Computed values

## Rb2NaP (space group P63/mmc), neutral Na vacancy, 32-atom cell
HSE results
calculated widest DOS gap near the Fermi level E_F: 0.388 eV
calculated energy gap between occupied and unoccupied states: 0.000 eV
net spin magnetisation per cell: 1 μB
largest on-site spin moment: 0.143 μB

## Ag2MnF6 (space group C2/m), Pb substituting for Ag, 1 in 6
DD-r2SCANH results
calculated widest DOS gap near the Fermi level E_F: 1.602 eV
calculated energy gap between occupied and unoccupied states: 0.618 eV
net spin magnetisation per cell: 10 μB
largest on-site spin moment: 3.334 μB

## triclinic LuGaB2O5N (space group P1, #1), long dopant–dopant distance
BEEF-vdW results
remark: doubtful
calculated widest DOS gap near the Fermi level E_F: 3.084 eV

## orthorhombic LaVO3, P_{O} (5-fold site), 1 out of 24
CAM-B3LYP results
remark: not the ground state; doubtful
calculated widest DOS gap near the Fermi level E_F: 4.763 eV
calculated energy gap between occupied and unoccupied states: 4.763 eV
experiment: undoped LaVO3 (perovskite, Pnma): optical gap 1.0 eV (approximate value)

## tetragonal AgAlTe2 (space group I-42d, #122), Ru_{Ag}, 10% Ru substitution
HSE results
calculated widest DOS gap near the Fermi level E_F: 1.701 eV
calculated energy gap between occupied and unoccupied states: 1.701 eV
net spin magnetisation per cell: 3 μB
largest on-site spin moment: 2.231 μB
experiment: undoped AgAlTe2 (I-42d): band gap 2.3 eV

## trigonal CsScHgF6 (space group P312, #149), neutral O_{i}, 27-site supercell
LDA results
calculated widest DOS gap near the Fermi level E_F: 2.739 eV
calculated energy gap between occupied and unoccupied states: 2.739 eV

## orthorhombic Ga7AsSb6 (space group Imm2, #44), neutral As_{Sb} (site 2 of 3), 28-site supercell
HSE results
calculated widest DOS gap near the Fermi level E_F: 0.511 eV
calculated energy gap between occupied and unoccupied states: 0.511 eV

## monoclinic ordered MgSnP1.5As0.5 (space group C2, #5), Si_{P} (site 1 of 2), 1 out of 12
HSE results
remark: doubtful
calculated widest DOS gap near the Fermi level E_F: 0.660 eV

## monoclinic KLaSiSe4 (space group P21, #4)
HSE results
calculated widest DOS gap near the Fermi level E_F: 3.144 eV
calculated energy gap between occupied and unoccupied states: 3.144 eV

## trigonal ordered Mg0.25Zn0.75S0.875Se0.125 (space group P3m1, #156)
LDA results
calculated widest DOS gap near the Fermi level E_F: 1.483 eV
calculated energy gap between occupied and unoccupied states: 1.483 eV

## K2FeC4O4 (space group Fddd), neutral K vacancy, 44-atom cell
r2SCAN+rVV10 results
calculated widest DOS gap near the Fermi level E_F: 2.882 eV
calculated energy gap between occupied and unoccupied states: 0.000 eV

## orthorhombic Ta2O5 (space group Pmmn, #59), substitutional vanadium impurity at the Ta site, 6.25% V substitution
HSE results
calculated widest DOS gap near the Fermi level E_F: 3.273 eV
calculated energy gap between occupied and unoccupied states: 3.273 eV
experiment: undoped Ta2O5 (Amm2): band gap 4.0 eV (powder, diffuse reflectance)